Computed values

Within r²SCAN, TaNb4C4 (I4/m, tetragonal) is found to have a smallest principal plasma frequency of 3.82 eV, a largest principal value of the plasma frequency tensor of 4.34 eV, an unscreened plasma frequency along a of 3.82 eV, a ħω_p,b of 3.82 eV, a c-axis plasma energy ħω_p of 4.34 eV and a r.m.s. velocity on the Fermi surface of 4.70 10⁵ m/s.

The (110) surface of chalcopyrite BeSnAs2 (I-42d) was studied in r2SCAN+rVV10, where its E_vac − E_VBM equals 5.2 eV.

ordered Cd0.25Zn0.75O (P3m1, trigonal) was studied in HSE, where its computed minimum direct band gap equals 1.71 eV and its computed E_gap with SO coupling equals 1.70 eV. Experiment gives Cd0.25Zn0.75O (alloy, P63mc) a band gap of 2.46 eV (film, near-band-edge luminescence).

ScTi2PtN (I4/mcm, tetragonal) was studied in r²SCAN, where its Wulff shape elongation equals 1, its degree of flatness of the equilibrium particle shape equals 1.01, its percentage of total facet area from the dominant form in the equilibrium morphology equals 28 %, its average surface energy of the equilibrium crystal shape equals 2.24 J m⁻², its 5 nm particle formation energy equals -1.185 eV atom⁻¹ and its particle sphericity from the Wulff construction equals 0.95.

Sr2O(CN2) (R-3m) was studied in r2SCAN+rVV10, where its density equals 3.84 g/cm3, its energy relative to competing phases equals 28 meV/atom and its cohesive energy of the solid equals 5.66 eV atom⁻¹.

chalcopyrite LiInSe2 (I-42d) was studied in HSE, where its computed minimum direct band gap equals 2.60 eV and its computed E_gap with SO coupling equals 2.48 eV. Measurements on LiInSe2 (Pna21) find a band gap of 2.83 eV (298 K) and a band gap of 2.86 eV.

brownmillerite Ba2In2O5 was studied in r²SCAN, where its density equals 6.33 g/cm3, its energy relative to competing phases equals 2 meV/atom and its cohesive energy of the solid equals 4.87 eV atom⁻¹.

A neutral vacancy on the niobium sublattice (VNb) in LiNb3O8 (P2_1/c, monoclinic) was studied in r²SCAN, where its change in net spin moment caused by a single vacancy equals 1 μB.